Crystal; Space group; Case; Method; Remark; Result; observed
C4H12F4O2S2Sn2; P-1; at 1.5 GPa; rVV10; -; volume per atom 11 Å^3/atom; C4H12F4O2S2Sn2 (P-1) at ambient pressure: volume 11.90 Å³/atom (100 K, diffraction)
Ni2FeTe4; C2/m, #12; under biaxial strain of -0.5% in the (100) plane; PBEsol+DMFT; -; "largest screened d-shell local moment in the paramagnetic phase 0.520 μ_B; largest unscreened (instantaneous) d-shell local moment 1.737 μ_B; quasiparticle mass renormalization 1.410"; -
RuPt4NiSi4; Amm2; on the lattice of RuPt4NiGe4; PBEsol; -; θD^el 294.4 K; -
Sc3YGaN5; Imm2; -; PBEsol; -; ΔHf -1.6 eV atom⁻¹; -
HgPb2S3; I4/mmm, #139; -; MACE-MPA-0 (machine-learned potential); -; bulk modulus K 23 GPa; -
sulfurous anhydride; Aea2, #41; pressure: 1.5 GPa; r2SCAN+D3(BJ); -; CBM effective mass 2.00 mₑ; -
C4H12F4O2Te2Pb2; P-1, #2; pressure: 4.5 GPa; HSE06+BSE; -; "exciton binding energy (lowest direct state) 0.646 eV; energy of the first bright exciton 3.542 eV; refractive index n at 589 nm with electron-hole interaction 2.131"; -
C4H10Cl2N6O4Zn; P2_1/c, #14; -; PBEsol; -; static dielectric constant 6; -
HfBaAs2O8; P-3m1, #164; -; PBEsol; -; "harmonic mean of the directional hole effective masses 1.936 mₑ; G_VRH 36.64 GPa; Young's modulus E in the Hill approximation 92.32 GPa; C11 149.3 GPa; C12 73.01 GPa"; -
perfluoromethane; Cmc2_1, #36; -; PET-MAD-S 1.6+D3(BJ) (machine-learned potential); -; volume per atom 12 Å^3/atom; CF4 (C2/c): volume 13.32 Å³/atom (diffraction)
ZnMn6GeN2; P4/mmm, #123; -; r2SCAN; -; net spin moment 2.0 μB per atom; -
AuScSr2O6; Fm-3m, #225; -; MACE-MPA-0 (machine-learned potential); -; ΔHf -2.2 eV atom⁻¹; -
PbIrBa; P4/nmm, #129; pressure: 8 GPa; HSE06; -; density of states within about 0.2 eV of the Fermi energy 0.588 states/eV per atom; -
Zn2GePbAs4; I-42m, #121; -; mBEEF; doubtful: it includes the strain energy of another functional's geometry; ΔHf -0.2 eV atom⁻¹; -
Ga7N3As4; R3m, #160; pressure: 8 GPa; r2SCAN; -; computed bandgap energy 0.0 eV; -
InNi3; I4/mmm, #139; -; PBEsol; -; computed bandgap energy 0.0 eV; InNi3 (P63/mmc): band gap 0 eV (a metal, no gap)
Ag3LaO4; Pm-3n, #223; fixed LaCu3O4 cell; r2SCAN+D3(BJ); -; density of states within about 0.4 eV of the Fermi energy 0.288 states/eV per atom; -
Fe5Si; C2/m, #12; without spin polarization; OFR2; -; volume per atom 10 Å^3/atom; -
NiAg2CuO4; P2/m; -; r2SCAN; -; "unit-cell parameter a 5.060 Å; cell length b 2.962 Å; unit cell dimension c 6.407 Å; theoretical density 7.258 g/cm³; average nearest-neighbour interatomic distance 1.966 Å; conventional unit cell angle β 106.7 deg"; -
Ga4Pd2Sc; R-3m, #166; -; PBEsol+DMFT; -; "largest screened d-shell local moment in the paramagnetic phase 0.009 μ_B; largest unscreened (instantaneous) d-shell local moment 0.781 μ_B; quasiparticle mass renormalization 1.008"; -
Y4Au4SiGe3; Cm; +1.2% biaxial strain in the (010) plane; MACE-MPA-0 (machine-learned potential); -; volume per atom 21 Å^3/atom; -
Be2CdS3; Cc, #9; -; PBEsol; -; "harmonic mean of the directional hole effective masses 0.574 mₑ; median of the optical transition energies 6.507 eV"; -
W3OsS4; P-1; -; r2SCAN; -; "theoretical density 11.21 g/cm³; average nearest-neighbour interatomic distance 2.363 Å; unit-cell parameter a 6.356 Å; cell length b 6.409 Å; unit cell dimension c 6.498 Å; mean distance between the osmium site and the 6 closest atoms 2.458 Å"; -
Al5RuU; P4/mmm, #123; -; GAM; "not the ground state; doubtful"; ΔHf -0.2 eV atom⁻¹; -
In4N3P; Cm, #8; -; MS0; -; volume per atom 18 Å^3/atom; -
C10H6N4O4; Fmmm, #69; pressure: 1 GPa; r2SCAN+D3(BJ)-ATM; -; volume per atom 9 Å^3/atom; C10H6N4O4 (Fmmm) at ambient pressure: volume 9.86 Å³/atom (293 K, diffraction)
TiFeIr6; P-6m2; -; PBEsol; not the ground state; volume per atom 14 Å^3/atom; -
ordered Pb2SnS0.5Te2.5; P3m1, #156; -; optB88-vdW; -; computed bandgap energy 0.4 eV; -
Ag2MnMgCs2S4; C222, #21; -; PBEsol; -; "harmonic mean of the directional hole effective masses 1.952 mₑ; largest atomic spin magnetic moment 4.090 μ_B; median of the optical transition energies 5.446 eV"; -
RhTa; P4/mmm, #123; -; PBEsol; -; volume per atom 15 Å^3/atom; -
Zn2N; P4_2/mnm, #136; -; r2SCAN; -; "reflectance R at λ = 589 nm 17.21 %; RI at 193 nm 1.843"; -
VMo3S8; P-6m2, #187; pressure: 3 GPa; HSE06+D3(BJ); -; largest atomic spin magnetic moment 1.073 μ_B; -